DFT results

Task: estimate the PBEsol result for a LiNbO3-type lithium metatantalate(11-20) slab (5.1 Å slab).
Answer: electron affinity 2.42 eV

Task: estimate the vdW-DF-C09 result for CdGeI4 (space group Pm, monoclinic) (remark: doubtful: it includes the strain energy of another functional's geometry).
Answer: energy of formation -0.89 eV/atom

Q: What does PBEsol give for AlB2-type chromium diboride?
A: The resistivity times mean free path, ρλ (mean over directions) is 5.938 10⁻¹⁶ Ω m², the resistivity times mean free path, ρλ (in the basal plane) is 6.966 10⁻¹⁶ Ω m² and the resistivity times mean free path, ρλ (along c) is 4.585 10⁻¹⁶ Ω m².

Task: estimate the LDA result for the (110) surface of Rh (space group Fm-3m) (5.3 Å film).
Answer: work function 5.08 eV
As measured, it has a work function of 4.8 eV ((110) face).

Q: What does revPBE give for a NiSi2Ti(100) slab (space group Pmn21, orthorhombic) (5.7 Å slab) (remark: doubtful: it includes the strain energy of another functional's geometry)?
A: The surface energy is 1.24 J/m2.

Q: What does PBE give for D022 titanium trialuminide (space group I4/mmm, tetragonal)?
A: The density of states within about 0.4 eV of the Fermi level is 0.442 states/eV per atom.

Task: estimate the r²SCAN+D3(BJ)-ATM result for a neutral Zn-on-Mg antisite (ZnMg) in MgN4Si2Zn (space group Pc, monoclinic) (pure-element reservoirs, 32-atom supercell).
Answer: defect formation energy 1.70 eV

Task: estimate the PBEsol result for AsNbPTa (space group Imm2, orthorhombic) (remark: doubtful).
Answer: mean Fermi velocity 3.232 10⁵ m/s